DFT results

AlMn₄Zn [Cmmm]
functional: HSE06 hybrid DFT
remark: without LO-TO splitting
top zone-centre optical mode: 370 cm⁻¹

AlGa₃N₃P [Pm]
functional: DFT (PBEsol)
remark: without LO-TO splitting
top zone-centre optical mode: 626 cm⁻¹

Zn2GeSiP4 [I-42m]
functional: TM
orientationally averaged effective hole mass (harmonic average): 0.249 m0

PbSnSSe [R3m], -3% biaxial strain in the (0001) plane, other dimensions held
functional: r2SCAN meta-GGA
average in-plane stress (tensile positive): -4.144 GPa

IrRuSi₂Y [I-4m2]
functional: r2SCAN+SOC
V/N: 16.4 Å^3/atom

AsBaO₆SrY [F-43m]
functional: DFT (PBEsol)
formation enthalpy: -2.69 eV atom⁻¹

Cd₆SSe₂Te₃ [Pm]
functional: HISS
calculated band-gap energy: 1.64 eV

HfSe₂ [P6₃mc]
functional: r2SCAN+rVV10
ρ_calc: 7.285 g/cc
mean distance to the closest neighbouring atom: 2.669 Å
lattice parameter a: 3.753 Å
c: 12.58 Å
Hf-site bond length averaged over the 6 nearest neighbours: 2.669 Å
experiment: HfSe2 (P-3m1): density = 7.46 g/cm³

GeLu₂MgO₆ [R3], (0001) plane strained biaxially by +2.4%
functional: revPBE0
calculated smallest valence-to-conduction band gap at the same k-point: 6.358 eV

ordered Ge₀.₆₂₅Si₀.₃₇₅ [Pm]
functional: Tersoff (force field)
V/N: 21.6 Å^3/atom

AgInSb₂ [Pmm2]
functional: optB88-vdW
electronic density of states near the Fermi level (within about 0.2 eV): 0.509 states/eV per atom
Fermi-surface average of vF: 7.607 10⁵ m/s

AuCs₂H₅ [I4mm]
functional: r2SCAN meta-GGA
softest optical mode frequency at q = 0 (negative if unstable): 49.35 cm⁻¹
average high-frequency dielectric constant: 2.945
zero-frequency electronic refractive index (directional average): 1.716

Zn2SiGeSe6 [R3]
functional: r2SCAN+D3(BJ)
remark: without LO-TO splitting
top zone-centre optical mode: 361 cm⁻¹

In₂S₂Se₂Zn [P1]
functional: PBEsol+D3
electron effective mass m*: 0.13 m0

SrHfIr2Al [I-4m2]
functional: LAK
formation enthalpy: -0.87 eV atom⁻¹

Hf3WN4 [Cmmm]
functional: DFT-LDA
calculated band-gap energy: 0.00 eV

Y2PtCu [P4/mmm]
functional: DFT-LDA
V/N: 19.7 Å^3/atom

Lu2ScZrP4 [P2/m]
functional: rev-vdW-DF2
remark: doubtful: it includes the strain energy of another functional's geometry
formation enthalpy: -1.57 eV atom⁻¹

NiPt [R-3m]
functional: CHGNet 0.3.0 (machine-learned potential)
V/N: 13.5 Å^3/atom

CaAlBiO [P63mc]
functional: SOGGA11
V/N: 23.7 Å^3/atom

ordered Zr₀.₅Ti₀.₅Te₂ [C2/m], uniaxial strain ∥ [100]: +2.4%, transverse dimensions constant
functional: rVV10
electronic density of states near the Fermi level (within about 0.2 eV): 0.409 states/eV per atom
energy relative to the unstrained structure: 2.189 meV per atom
σ_uniaxial (tensile > 0): 0.908 GPa

NbO₆ScSr₂ [R-3]
functional: r2SCAN meta-GGA
calculated smallest valence-to-conduction band gap at the same k-point: 3.629 eV

Al₄CuMo [I4/mmm]
functional: EAM (force field)
V/N: 20.0 Å^3/atom

ilmenite-type O₃SiZn [R-3]
functional: r2SCAN+rVV10
formation enthalpy: -2.44 eV atom⁻¹
experiment: O3SiZn (phase not stated): formation enthalpy = -1262 kJ/mol

AlB2-type B₂Mn, uniaxial strain ∥ [1-100]: +1.5%, transverse dimensions constant
functional: HSE06 hybrid DFT
electronic density of states near the Fermi level (within about 0.4 eV): 0.088 states/eV per atom
highest phonon frequency at q = 0 for the cell used in the calculation: 915.9 cm⁻¹
maximum local spin moment: 3.648 μB
energy relative to the unstrained structure: 2.836 meV per atom
σ_uniaxial (tensile > 0): 7.305 GPa
experiment: unstrained B2Mn (P6/mmm): ordered moment = 2.6 μB (powder, for Mn, neutron diffraction)

Pt3Pd [Cmmm]
functional: DFT (PBEsol)
electronic density of states near the Fermi level (within about 0.2 eV): 1.831 states/eV per atom
Fermi-surface average of vF: 3.304 10⁵ m/s
direction-averaged ωp: 7.776 eV
⟨ρλ⟩ (orientational average): 4.020 10⁻¹⁶ Ω m²

CaF₆Ge [R-3], lattice parameters set to SrGeF₆ values
functional: DFT (PBEsol)
remark: without LO-TO splitting
top zone-centre optical mode: 632 cm⁻¹

AuCoP₂Sr₂ [P-6m2]
functional: PET-OMat-S (machine-learned potential)
remark: without LO-TO splitting
top zone-centre optical mode: 303 cm⁻¹

Lu3AgO6 [P2/m]
functional: rMS-RPBEl
calculated smallest valence-to-conduction band gap at the same k-point: 1.157 eV

TiV2MoO6 [R3]
functional: r2SCAN+rVV10
remark: doubtful: it includes the strain energy of another functional's geometry
formation enthalpy: -2.66 eV atom⁻¹

Sr2Ca4Te3Se3 [C2/m]
functional: DFT (PBEsol)
formation enthalpy: -1.84 eV atom⁻¹

Nb₂O₈Pb₃ [R-3m]
functional: HSE06 hybrid DFT
calculated band-gap energy: 4.13 eV
experiment: Nb2O8Pb3 (phase not stated): band gap = 2.72 eV